Computed values

Compound  Symmetry  System  Functional  Remark  Result  experiment
Ti4FeC2N3  R3m  -  TM  -  R at 589 nm 48.93 %; 589 nm refractive index 3.290; optical constant k at λ = 589 nm 2.714; 193 nm refractive index 1.901; optical constant k at λ = 193 nm 2.101  -
Sc-Nb-Ru compound ScNbRu  Pmmm  -  PET-OMat-S (machine-learned potential)  -  incompressibility 145 GPa  -
wurtzite GaAs  P6_3mc  +3% biaxial strain in the (11-20) plane  LDA  -  atomic volume 23.5 Å³ per atom  unstrained GaAs (F-43m): volume 22.59 Å³/atom (diffraction)
gadolinium scandium zinc nitride GdSc2ZnN  P4/mmm  at 7.5 GPa  HSE  -  magnetic moment 1.47 Bohr magnetons per atom  -
strontium bismuth oxide Sr3Bi2O8  R-3m  -  HSE  -  formation energy from the elements -1.74 eV atom⁻¹  -
Mo2Ta2S3Te5  P3m1  -  HSE  -  calculated VBM–CBM gap 0.00 eV  -
HfZr2S5Te  P1  +2% biaxial strain in the (001) plane  HSE06+D3  -  calculated VBM–CBM gap 1.62 eV  -
B2 BaS  -  at 6 GPa  GGA-PBEsol  doubtful  hole effective mass mh* harmonically averaged over directions 0.375 mₑ  -